Calculated properties

compound	symmetry	system	measured	theory	remark	result
Sn2AuSb2	Aea2, No. 41	-1% biaxial strain in the (001) plane	-	r2SCAN	doubtful: it relaxed to a cell whose proportions differ from the given one's by over 8%	DOS near EF (about ±0.2 eV) 0.413 states/eV per atom; half-trace of the in-plane stress tensor (compression negative) 1.683 GPa
ZnCd2MgS4	P3m1, No. 156	+1% uniaxial strain along [1-100]	-	BLYP	-	CBM effective mass 0.18 mₑ
Zr2BiNaO6	R3, No. 146	-	-	PBEsol	-	lowest optical-branch frequency at the BZ center (negative for an imaginary mode) 113.8 cm⁻¹
paraelectric LiNbO3	R-3c	-0.5% biaxial strain in the (11-20) plane	unstrained LiNbO3 (R-3c): volume 10.29 Å³/atom (diffraction)	PET-OMAD-S (machine-learned potential)	-	volume 11 Å3/atom
GeSiC2	P63mc, No. 186	on the lattice of TiSiC2	-	GLLB-SC	-	directional harmonic mean hole mass ⟨1/mh*⟩⁻¹ 0.569 mₑ
Zr2CaSrO6	I-42m, No. 121	+1% uniaxial strain along [001]	-	PBEsol	-	mean ε_trans -0.278 %
ZrHfC2	P4/mmm, No. 123	-1.5% uniaxial strain along [100]	-	LDA	without LO-TO splitting	ω_max(Γ) 571 cm⁻¹
TiZrPbCaO6	P4mm, No. 99	-	-	HSE06	-	calculated band gap 3.3 eV
LuRbAsI	R3m, No. 160	-	-	MACE-MPA-0 (machine-learned potential)	-	lowest optical-branch frequency at the BZ center (negative for an imaginary mode) 43.90 cm⁻¹
AlGaO3	Pm-3m, No. 221	-	-	PBEsol	-	enthalpy of formation -1.7 eV per atom
SnGe5N8	R-3m, No. 166	-	-	PBE+D3(BJ)	doubtful	directional harmonic mean hole mass ⟨1/mh*⟩⁻¹ 0.834 mₑ
ScGe2InTe5	P3m1, No. 156	-	-	rVV10	-	ρ_calc 5.741 g/cm3; avg. NN distance rNN 2.947 Å; cell parameter a 4.278 Å; unit cell dimension c 17.20 Å; avg. NN distance at the In site (6 neighbors) 3.095 Å
VW4N5	P-6m2	-2.25% biaxial strain in the (0001) plane, other dimensions held	-	PBE	-	DOS near EF (about ±0.2 eV) 0.436 states/eV per atom; strain energy 27.91 meV atom⁻¹; half-trace of the in-plane stress tensor (compression negative) -20.69 GPa
TiSnBa2O6	P4mm, No. 99	-	-	LDA	-	CBM effective mass 0.50 mₑ
Mn2SeTe	P-6m2	-	-	LDA	-	enthalpy of formation -0.2 eV per atom
zinc-blende ZnSe	F-43m	-	band gap 2.67 eV (zincblende)	HSE06@PBE	-	calculated band gap 2.4 eV
SnFe5N6	C2/m, No. 12	-	-	LDA	-	DOS near EF (about ±0.4 eV) 0.919 states/eV per atom; electron spin polarization in an energy window around EF -54.65 %; largest on-site spin moment 2.861 μB
WMoAl10	P312	-	-	EAM (force field)	-	elastic constant C44 14.67 GPa
W2SSe3	P3m1, No. 156	+0.75% biaxial strain in the (0001) plane	-	PET-MAD-S 1.6+D3(BJ) (machine-learned potential)	-	volume 20 Å3/atom
TiZrMn2O6	R3, No. 146	+1.2% biaxial strain in the (0001) plane	-	rigid-ion Morse (force field)	not the ground state	strain energy 2.906 meV atom⁻¹; half-trace of the in-plane stress tensor (compression negative) 3.257 GPa
TiNiLa2O6	P4/mmm, No. 123	-	-	LDA	-	DOS near EF (about ±0.2 eV) 0.201 states/eV per atom
W5TaN6	P-6m2, No. 187	-	-	vdW-DF-cx	-	volume 10 Å3/atom
Ba2CaMoO6	I4/m	-	Ba2CaMoO6 (Fm-3m): highest zone-centre phonon 802 cm⁻¹ (powder, Raman)	PBE	without LO-TO splitting	ω_max(Γ) 757 cm⁻¹
La8O8STe3	P4/mmm, No. 123	-	-	PBEsol	-	volume 21 Å3/atom